La3PI3 (P-31m, No. 162) | r2SCAN+rVV10 | magnetization M: 0.00 μ_B/atom
NaF2(BF4) (P-1) | DFT-r2SCAN | volume: 13.1 Å^3/atom
SnNi (P6_3/mmc, No. 194) | DFT-r2SCAN | ρ_calc: 8.67 g/cm3 | energy above the lowest-energy combination of other phases: -20 meV per atom | cohesive energy of the solid: 4.17 eV per atom | DOS(E_F): 0.49 per eV per atom
TaMn2O6 (P4_2/mnm, No. 136) | DFT-PBE | ρ_calc: 6.83 g/cm3 | energy above the lowest-energy combination of other phases: 8 meV per atom | cohesive energy of the solid: 5.97 eV per atom | DOS(E_F): 0.17 per eV per atom
Li9Si2 (R-3m) | DFT-PBE | magnetization M: 0.00 μ_B/atom
In6Pt2Pd3 (P4/mmm, No. 123) | DFT-PBE | magnetization M: 0.00 μ_B/atom
AlZnLuGe2 (P3m1, No. 156) | DFT-r2SCAN | volume: 19.8 Å^3/atom
WAgBa2O6 (C2/m, No. 12) | DFT-r2SCAN | largest atom-resolved magnetic moment: 0.40 μ_B | magnetization: 0.00 T | FM stabilisation energy against the most favourable competing order: -56 meV per magnetic atom
CuIrZr2 (Fm-3m, No. 225) | DFT-r2SCAN | E_form: -0.55 eV per atom
AuYK2Te3 (P6_3/mmc, No. 194) | DFT-PBE | ρ_calc: 5.04 g/cm3 | energy above the lowest-energy combination of other phases: 13 meV per atom | cohesive energy of the solid: 3.41 eV per atom | DOS(E_F): 0.013 per eV per atom
AuRbI3 (C2/m, No. 12) | HSEsol | magnetization M: 0.00 μ_B/atom
GdLaNa2Te4 (P2/m, No. 10) | r2SCAN+rVV10 | E_form: -1.59 eV per atom
CuMn2Ge2O10H4 (P2_1/c, No. 14) | PBE0 | theoretical E_g (direct): 4.19 eV | ρ_calc: 4.72 g/cm3
Mn5O4F2 (P-4m2, No. 115) | r2SCAN+U | largest atom-resolved magnetic moment: 4.05 μ_B | magnetization: 0.00 T | FM stabilisation energy against the most favourable competing order: -144.2 meV per magnetic atom
Ir2CeGe2 (P4/nmm, No. 129) | DFT (LDA) | volume: 17.4 Å^3/atom; vs measured: volume = 18.14 Å³/atom (diffraction)
CrMgF4 (Cc, No. 9) | r2SCAN+U | largest atom-resolved magnetic moment: 3.10 μ_B | magnetization: 0.00 T | FM stabilisation energy against the most favourable competing order: -0.6 meV per magnetic atom
AuBa3 (P3_112, No. 151) | DFT-r2SCAN | volume: 54.4 Å^3/atom
NaH4BO4 (Pba2, No. 32) | r2SCAN+rVV10 | volume: 7.9 Å^3/atom; vs measured: NaH4BO4 (P21/c): volume = 8.88 Å³/atom (diffraction)
MnKP (P4/nmm, No. 129) | DFT-r2SCAN | E_form: -0.70 eV per atom
Hf2FeSi2 (C2/m), double counting: fixed, kelvin: 600 | PBEsol+DMFT at 600 K with a fixed double counting, paramagnetic | theoretical paramagnetic-phase band gap from dynamical mean-field theory: 0.0 eV | effective mass enhancement from dynamical mean-field theory: 1.2 | Sommerfeld coefficient γ per formula unit from DMFT: 7.0 mJ/(mol K²) | largest long-lived local moment along one axis in paramagnetic DMFT: 0.3 μ_B | largest DMFT instantaneous local moment m_inst along the spin quantisation axis: 1.73 μ_B
AgNaS (Cmcm, No. 63) | r2SCAN+rVV10 | theoretical E_g (direct): 2.76 eV
Pd7CrSi (P4/nmm, No. 129) | DFT-r2SCAN | ρ_calc: 10.13 g/cm3 | energy above the lowest-energy combination of other phases: 75 meV per atom | cohesive energy of the solid: 4.37 eV per atom | DOS(E_F): 0.99 per eV per atom
Ti2CN (R-3m, No. 166) | DFT-r2SCAN | shear modulus G: 208 GPa | Young modulus: 501 GPa; vs measured: Ti2CN (alloy, Fm-3m): Young's modulus = 430 GPa (sound velocity)
PbCs2BrF6 (C2/m, No. 12) | r2SCAN+rVV10 | E_form: -2.39 eV per atom